DFT results

ZrP2O6F2 (space group P-3m1), sheet, 1 layer by DFT (LDA) (remark: doubtful: it includes the strain energy of another functional's geometry) => formation energy from the elements -3.0 eV/atom
AgCu5 (space group Amm2) by DFT-PBEsol => formation energy from the elements 0.1 eV/atom
ZrS2I2 (space group C2/m), ultrathin sheet, 1 layer by MACE-MPA-0+D3(BJ) (machine-learned potential) => formation energy from the elements -1.1 eV/atom
Mg3NiO4 (space group Cmmm) by SCAN (remark: doubtful: it includes the strain energy of another functional's geometry) => formation energy from the elements -2.7 eV/atom
Ta2WMo8 (space group C2/m) by SG4 (remark: doubtful: it includes the strain energy of another functional's geometry) => formation energy from the elements -0.1 eV/atom
Sc4SbTe3S (space group Cm) by DFT-PBEsol => formation energy from the elements -1.3 eV/atom
CuI2Cl (space group P21/m) by rSCAN (remark: doubtful: it includes the strain energy of another functional's geometry) => formation energy from the elements -0.4 eV/atom
Hf2Zr2S7Se (space group Cm) by r2SCAN+D3(BJ) => formation energy from the elements -1.8 eV/atom
Ba8Ir4Cu3Au (space group R3m) by optPBE-vdW (remark: doubtful: it includes the strain energy of another functional's geometry) => formation energy from the elements -0.3 eV/atom
CaZrP2O8 (space group C2/m) by DFT-PBEsol => formation energy from the elements -2.9 eV/atom
MgPt2Al (space group I4/mmm) by DFT-HSE06 (remark: doubtful: it includes the strain energy of another functional's geometry) => formation energy from the elements -1.1 eV/atom
KHfCl3 (space group P63/mmc) by DFT-PBEsol => formation energy from the elements -1.6 eV/atom
Ca3RhIn3Ge2 (space group P-62m) by SOGGA (remark: doubtful: it includes the strain energy of another functional's geometry) => formation energy from the elements -0.6 eV/atom
Cs2TlCl5 (space group I4mm) by SOGGA (remark: doubtful: it includes the strain energy of another functional's geometry) => formation energy from the elements -1.4 eV/atom
Zr2NiGe2 (space group C2/m) by PET-OMat-S (machine-learned potential) => formation energy from the elements -0.8 eV/atom
PdAg5 (space group Cmmm) by r2SCAN+SOC (remark: doubtful: it includes the strain energy of another functional's geometry) => formation energy from the elements -0.1 eV/atom
CaLa2CBi (space group P4/mmm) by r2SCAN+SOC => formation energy from the elements -0.6 eV/atom
ordered Mg0.25Hg0.25Zn0.5Te0.5Se0.5 (space group P1) by DFT-r2SCAN => formation energy from the elements -0.7 eV/atom
RbLiSnCl6 (space group P312) by DFT-r2SCAN => formation energy from the elements -1.6 eV/atom
K2LiAlH6 (space group Fm-3m) by DFT-HSE06 => formation energy from the elements -0.3 eV/atom
black orthorhombic cesium lead triiodide by PET-MAD-S 1.6 (machine-learned potential) => formation energy from the elements -1.4 eV/atom [experiment: formation enthalpy = -538.9 kJ/mol, or -1.117 eV/atom (solution calorimetry in DMSO)]
CsRbInBiI6 (space group R3) by MACE-MPA-0 (machine-learned potential) => formation energy from the elements -1.1 eV/atom
CaPb (space group P4/mmm) by PET-OMat-S (machine-learned potential) => formation energy from the elements -0.5 eV/atom [experiment: formation enthalpy = -28.6 kcal/mol (298 K)]
Y4InSe3 (space group I4/mmm) by MS0 => formation energy from the elements -1.6 eV/atom